Computed values

Task: estimate the hybrid DFT (HSE06) result for Ta2VMo (Fm-3m).
Answer: bulk modulus B0 226 GPa

Task: estimate the DFT (PBEsol) result for Na2PbSe2 (P-3m1).
Answer: bulk modulus B0 36 GPa

Task: estimate the SevenNet-0 (machine-learned potential) result for Sn2Ge9Pb (P3m1).
Answer: bulk modulus B0 41 GPa

Q: What does MACE-MPA-0 (machine-learned potential) give for Al3 Nb1 Rh1 Ru3 (Amm2)?
A: The bulk modulus B0 is 230 GPa.

Task: estimate the PET-MAD-S 1.6 (machine-learned potential) result for Hg1 S6 Zn5 (C222).
Answer: bulk modulus B0 71 GPa

Task: estimate the PET-OMAD-S (machine-learned potential) result for Al2W5 (R-3m).
Answer: bulk modulus B0 225 GPa

Task: estimate the PET-MAD-S 1.6 (machine-learned potential) result for K2 S4 Zn1 Zr1 (P2/m).
Answer: bulk modulus B0 51 GPa

Task: estimate the rVV10 result for SiGe3S8 (I-42m).
Answer: bulk modulus B0 35 GPa

Q: What does DFT (PBEsol) give for La2GaSi (Pmc21)?
A: The bulk modulus B0 is 64 GPa.

Q: What does DFT (PBEsol) give for LiTaO2 (P63/mmc)?
A: The bulk modulus B0 is 173 GPa.

Q: What does MACE-MPA-0 (machine-learned potential) give for Ga1 Li1 Mn2 O4 (I-42m) (remark: not the ground state)?
A: The bulk modulus B0 is 94 GPa.

Q: What does DFT (PBEsol) give for Cd2GeSiP4 (I-4)?
A: The bulk modulus B0 is 78 GPa.

Q: What does MACE-MPA-0 (machine-learned potential) give for Be1 Hg1 Mg2 Se4 (R3m)?
A: The bulk modulus B0 is 50 GPa.

Task: estimate the PET-OMat-S (machine-learned potential) result for Cd2Si2As3N (C2).
Answer: bulk modulus B0 70 GPa

Q: What does rVV10 give for ordered Si₀.₇₅Ge₀.₂₅S₂ (I-42m)?
A: The bulk modulus B0 is 36 GPa.

Q: What does MACE-MPA-0 (machine-learned potential) give for K2 Na1 O9 Ta3 (P-3m1)?
A: The bulk modulus B0 is 179 GPa.

Q: What does DFT (PBEsol) give for Al2In2AsSb3 (C2)?
A: The bulk modulus B0 is 51 GPa.

Q: What does DFT (PBEsol) give for NbFeIr6 (P-6m2) (remark: not the ground state)?
A: The bulk modulus B0 is 327 GPa.

Q: What does MEAM (force field) give for Fe3 Mn2 (C2/m)?
A: The bulk modulus B0 is 150 GPa.
Measurements on Fe3 Mn2 (alloy, Fm-3m) find a bulk modulus of 123 GPa (293 K, ultrasonic pulse-echo overlap).

Task: estimate the DFT (PBEsol) result for Ir4 La2 Nb3 Ta1 (C222).
Answer: bulk modulus B0 164 GPa

Q: What does HSE12s give for Ba2 P1 (Pnnm)?
A: The bulk modulus B0 is 25 GPa.

Q: What does DFT (PBEsol) give for GaAs (gallium(III) arsenide) (Cmc2₁)?
A: The bulk modulus B0 is 69 GPa.
Experimentally, GaAs (phase not stated) has a bulk modulus of 75.5 GPa (298 K, cubic, from single-crystal elastic constants).

Q: What does SevenNet-l3i5 (machine-learned potential) give for Cd4 S1 Se2 Te1 (Cmmm)?
A: The bulk modulus B0 is 59 GPa.

Task: estimate the EAM (force field) result for Cu1 Pt1 Ta1 (P-6m2).
Answer: bulk modulus B0 158 GPa